Within r2SCAN+rVV10, Pr$_2$CrN$_3$ (No. 71) is found to have a volume of 14.7 Å³ per atom.
Within HSE06 hybrid DFT, Ga2SnTe (I-42d) is found to have a volume of 30.1 Å³ per atom.
Ta$_4$Nb$_2$C$_5$ (No. 12) was studied in DFT (PBEsol), where its volume equals 11.8 Å³ per atom.
Within r2SCAN meta-GGA, WTc2Ru5 (Amm2) is found to have a volume of 13.9 Å³ per atom.
Within OFR2, Fe$_8$Al (No. 139) is found to have a volume of 11.2 Å³ per atom.
La$_3$GaTe$_2$ (No. 70) was studied in r2SCAN meta-GGA, where its volume equals 33.7 Å³ per atom.
Ni$_6$ZnSb (No. 187) was studied in r2SCAN meta-GGA, where its volume equals 11.8 Å³ per atom.
Within r2SCAN+rVV10, cubic lanthanum titanium trioxide (No. 221) is found to have a volume of 12.1 Å³ per atom. Experimentally, it has a volume of 12.05 Å³/atom (diffraction).
Y$_3$ZnC$_3$ (No. 51) was studied in r2SCAN+rVV10, where its volume equals 17.7 Å³ per atom.
Within r2SCAN meta-GGA, ScSbS$_3$ (No. 11) is found to have a volume of 24.1 Å³ per atom.
Within r2SCAN+rVV10, LiYbBi (No. 62) is found to have a volume of 24.7 Å³ per atom.
Within r2SCAN+rVV10, arsenopyrite-type RuSbTe is found to have a volume of 22.1 Å³ per atom.